Simulation summary

Crystal & Symmetry & Case & Theory & Remark & Result & experiment \\
\hline
YPb$_2$ & Cmcm & (100) in-plane biaxial strain of -1.5% & HSE06 hybrid DFT & - & mean atomic volume 27.9 A^3/atom & unstrained YPb2 (Cmcm): volume 27.77 Å³/atom (diffraction) \\
Cu$_2$ZnAl$_2$Se$_5$ & Cm & - & HSE06 hybrid DFT & - & computed minimum direct band gap 1.702 eV & - \\
Ca3Ag & P-6m2 & on the lattice of Ca3Mg & DFT-LDA & - & DOS within ~0.2 eV of E$_F$ 0.841 states/eV per atom; average electron speed at the Fermi level 3.757 10⁵ m/s & - \\
Sr2CdSe2F2 & P-4m2 & on the lattice of Ba2CdSe2F2 & mTASK & - & computed minimum direct band gap 3.318 eV & - \\
Pb$_3$CdSe$_2$Te$_2$ & R3m & - & DFT-LDA & - & reciprocal of the direction-averaged inverse hole effective mass 0.253 m_e & - \\
BTaO$_4$ & F$\bar{4}$3m & - & DFT (PBEsol) & - & E$_f$ -2.60 eV per atom & - \\
Sc4Ir2Cu & R-3m & - & r²SCAN+SOC & - & E$_f$ -0.80 eV per atom & - \\
ordered AlP$_{0.5}$As$_{0.5}$ & R3m & - & HSE06 hybrid DFT & - & computed minimum direct band gap 3.016 eV & - \\
In$_4$Ga$_2$As$_3$Sb$_3$ & P3m1 & +0.5% strain applied along the [1$\bar{1}$00] axis & r2SCAN meta-GGA & - & lattice parameter a 4.398 Å; lattice parameter c 21.55 Å; mass density 5.487 g/cm^3; mean NN distance 2.642 Å; distance from arsenic to the closest atom in its first coordination shell 2.470 Å; longest center-to-vertex distance in the As coordination polyhedron 2.679 Å & - \\
TiTa$_2$W$_3$ & P4/mmm & - & optB88-vdW & doubtful: it includes the strain energy of another functional's geometry & E$_f$ -0.04 eV per atom & - \\
Li2HfCl6 & P-31m & - & HSE06+D3 & without LO-TO splitting & highest Γ-point phonon frequency 334 cm-1 & - \\
LaPtNiSn & R3m & - & PET-OMat-S (machine-learned potential) & - & frequency of the lowest Γ-point optical mode (negative values denote imaginary frequencies) 71.85 cm-1 & - \\
NbZr$_3$Ga$_2$ & Fmm2 & - & DFT (PBEsol) & - & shear sound speed (polycrystalline) 3.152 km s⁻¹; Debye temperature from elastic constants 392.1 K & - \\
Pt$_3$Te$_2$ & R32 & - & r2SCAN meta-GGA & - & mass density 13.13 g/cm^3; mean NN distance 2.659 Å; lattice parameter a 6.762 Å; lattice parameter c 8.054 Å; mean bond length between the Pt site and its 8 nearest neighbours 2.781 Å & - \\
Ba2RuInO6 & Fm-3m & - & DFT (PBEsol) & not the ground state & mean atomic volume 13.6 A^3/atom & Ba2RuInO6 (P-3m1): volume 14.34 Å³/atom (diffraction) \\
TaCo$_2$B$_2$ & I4/mmm & (110) in-plane biaxial strain of -2.25% & TASK & - & DOS within ~0.2 eV of E$_F$ 0.431 states/eV per atom & - \\
Li & Im-3m & - & HSE06 hybrid DFT & - & DOS within ~0.2 eV of E$_F$ 0.399 states/eV per atom; average electron speed at the Fermi level 10.16 10⁵ m/s & - \\
NiAs-type vanadium monosulfide & - & - & SevenNet-0 (machine-learned potential) & - & frequency of the lowest Γ-point optical mode (negative values denote imaginary frequencies) 170.0 cm-1 & - \\
CdPb$_5$S$_2$Se$_4$ & P1 & - & HISS+SOC & doubtful & reciprocal of the direction-averaged inverse hole effective mass 0.267 m_e & - \\
SrZn$_2$SnGe & I4mm & - & HSE06 hybrid DFT & - & DOS within ~0.2 eV of E$_F$ 0.186 states/eV per atom & - \\
TiNb$_3$C$_3$ & R3m & - & HSE12s & - & mean atomic volume 12.0 A^3/atom & - \\
Cd2SSe & I41/amd & - & TM & - & mean atomic volume 21.3 A^3/atom & - \\
Cd$_2$SnS$_3$ & P$\bar{3}$m1 & - & DFT-LDA & - & single-crystal elastic constant C44 40.28 GPa; polycrystalline Poisson's ratio ν (Hill average) 0.319; polycrystalline P-wave velocity 4.641 km s⁻¹; shear sound speed (polycrystalline) 2.392 km s⁻¹; Debye temperature from elastic constants 292.4 K & - \\
3R-tungsten disulfide & - & - & rev-vdW-DF2 & - & computed minimum direct band gap 1.876 eV & smallest direct gap 2.06 eV (3R, 77 K, A exciton transition energy, exciton binding not added) \\
γ-TiAl & P4/mmm & -2% uniaxial strain along [001] & DFT-LDA & - & DOS within ~0.2 eV of E$_F$ 0.898 states/eV per atom; average electron speed at the Fermi level 3.684 10⁵ m/s; strain energy per atom 1.640 meV per atom; uniaxial stress (tension positive) -1.708 GPa & - \\
YScCu2Ga2 & P-3m1 & at 3 GPa & SevenNet-0 (machine-learned potential) & - & mean atomic volume 17.2 A^3/atom & - \\
MgScNO & P4/mmm & -1.2% uniaxial strain along [001] & r2SCAN meta-GGA & - & strain energy per atom 1.673 meV per atom; uniaxial stress (tension positive) -4.037 GPa & - \\
Sr$_2$MgSe$_3$ & Immm & - & r2SCAN meta-GGA & - & ⟨ε$_∞$⟩ 5.137; direction-averaged n(0) 2.267 & - \\
Ba$_2$Ca$_6$Zn$_3$Ag & I4mm & - & DFT (PBEsol) & - & polycrystalline P-wave velocity 3.493 km s⁻¹; shear sound speed (polycrystalline) 2.035 km s⁻¹; Debye temperature from elastic constants 212.9 K & - \\
Hf$_2$SnS$_4$Se$_2$ & Cm & - & r²SCAN+D3(BJ) & - & maximum zone-centre phonon frequency ω$_{max}$ of the modelled cell 322.1 cm-1; excess enthalpy over a mechanical mixture of Cm Sn$_3$S$_4$Se$_2$ and Cm Hf$_3$S$_4$Se$_2$ 44.32 meV per atom & - \\
In$_2$Al$_2$NP$_3$ & Amm2 & ε$_{biax}$ = -4.5% in the (001) plane, all other strains zero & GFN1-xTB (tight binding) & - & frequency of the lowest Γ-point optical mode (negative values denote imaginary frequencies) -58.31 cm-1 & - \\
RbLiMg$_3$O$_4$ & Cm & - & LAK & - & computed band-gap energy 4.38 eV & - \\